We ran EAM (force field) on CuPdAu7 in P-31m and found that its transverse speed of sound in a polycrystal is 1.365 km/s and its elastic Debye temperature is 182.0 K.

We ran r2SCAN meta-GGA on V2CrFe9 in P4/mmm (remark: doubtful) and found that its density is 7.575 g/cm³, its mean distance to the nearest neighbour is 2.485 Å, its lattice constant a is 3.514 Å, its lattice constant c is 11.65 Å and its mean distance from the Fe site to its 12 nearest neighbours is 2.574 Å.

When Ba2TaO4 in I4/mmm is calculated with r2SCAN meta-GGA, the volume is 16.0 Å³/atom.

When Co6CuAg in Pmm2 (at 5 GPa) is calculated with r2SCAN meta-GGA, the density of states within about 0.2 eV of the Fermi level is 0.663 states/eV per atom, the spin polarisation near the Fermi level is -58.05 % and the largest spin moment on one atom is 2.021 μB.

When bismuth oxide fluoride (BiOF) in R-3m (+1.5% shear strain between [1-100] and [0001]) is calculated with r2SCAN+D4 (remark: doubtful), the mean electron mass is 0.53 m_e.

When AcLaTl2Te3Se in C2/m (-0.5% biaxial strain in the (001) plane) is calculated with r2SCAN meta-GGA, the mean electron mass is 0.76 m_e.

When AGS (AgGaS2) in P-4m2 is calculated with r2SCAN meta-GGA, the elastic constant C33 is 101.7 GPa, the elastic constant C44 is 26.53 GPa, the Poisson's ratio (Hill average) is 0.355, the longitudinal speed of sound in a polycrystal is 4.593 km/s, the transverse speed of sound in a polycrystal is 2.175 km/s and the elastic Debye temperature is 262.4 K. When AgGaS2 (I-42d) is measured, the Poisson's ratio is 0.37 and the Debye temperature is 255 K (single crystal).

When HgPbZn2Te4 in C2/m is calculated with DFT-LDA, the theoretical band gap is 0.00 eV.

We ran HSE06 hybrid DFT on zinc(II) selenide (ZnSe) in I4/m and found that its theoretical smallest direct gap is 2.379 eV. Measurements on ZnSe (zincblende, F-43m) find a band gap of 2.82 eV (direct).

We ran r2SCAN meta-GGA on SnGeSe2 in C2/m (+2% uniaxial strain along [0001]) and found that its volume is 24.8 Å³/atom.

We ran r2SCAN meta-GGA on TiVO4 in I41md (-1% uniaxial strain along [100]) (remark: doubtful: the cells may differ in a second way, such as a distortion that only some of them made, so their differences needn't come from the stated change) and found that its shortest distance from V to its first shell of neighbours is 1.890 Å.

When CoPd4Ni2Cu in P4mm is calculated with r2SCAN meta-GGA (remark: without LO-TO splitting), the top optical phonon is 244 cm-1.

When ScFeC2 in Amm2 is calculated with HSE03, the density of states within about 0.2 eV of the Fermi level is 0.365 states/eV per atom, the spin polarisation near the Fermi level is -56.87 % and the largest spin moment on one atom is 2.195 μB.

When carbon disulphide (CS2) in Cmce is calculated with HSE06+D3 (remark: doubtful: two programs disagree under rVV10), the lattice constant c is 9.538 Å. Experimentally, it has a = 6.344, b = 5.524, c = 8.997 Å (single crystal, 143 K, single-crystal X-ray diffraction, on the paper's own axes).

We ran r2SCAN meta-GGA on MgSnCl6 in R-3 and found that its energy of formation is -1.44 eV/atom.

When Rh5Ni in P-3m1 is calculated with HSE06 hybrid DFT, the net moment is 0.21 μB/atom.

We ran r2SCAN+rVV10 on C3H6MoN2O6 in P21/m and found that its volume is 10.3 Å³/atom. As measured, it has a volume of 10.82 Å³/atom (173 K, diffraction).

When C4Cl3CoO4Ge in R3 (at 1 GPa) is calculated with r2SCAN+rVV10, the mean electron mass is 2.05 m_e.

When ZnIn2GeN4 in I-42m is calculated with vdW-DF2, the bulk modulus is 115 GPa.

We ran r2SCAN meta-GGA on K2TiFCl4 in P4/mmm and found that its density is 2.270 g/cm³, its mean distance to the nearest neighbour is 2.520 Å, its lattice constant a is 7.282 Å, its lattice constant c is 3.958 Å and its mean distance from the Ti site to its 2 nearest neighbours is 1.979 Å.

When MgHg3Se3Te in Amm2 is calculated with PET-OMat-S (machine-learned potential), the bulk modulus is 39 GPa.

We ran PET-OMat-S (machine-learned potential) on Ba2Pd6GeAs in R-3m and found that its lowest optical phonon at the zone centre (negative if imaginary) is 48.90 cm⁻¹.

We ran LDA+SOC on a sheet of WMoO6 (remark: doubtful) and found that its ionization energy is 8.48 eV.

When C6H4F4Br2P2 in P-1 is calculated with r2SCAN+D3(BJ)-ATM, the lowest optical phonon at the zone centre (negative if imaginary) is 30.77 cm⁻¹, the mean electronic relative permittivity is 2.881 and the long-wavelength refractive index (mean over directions) is 1.697.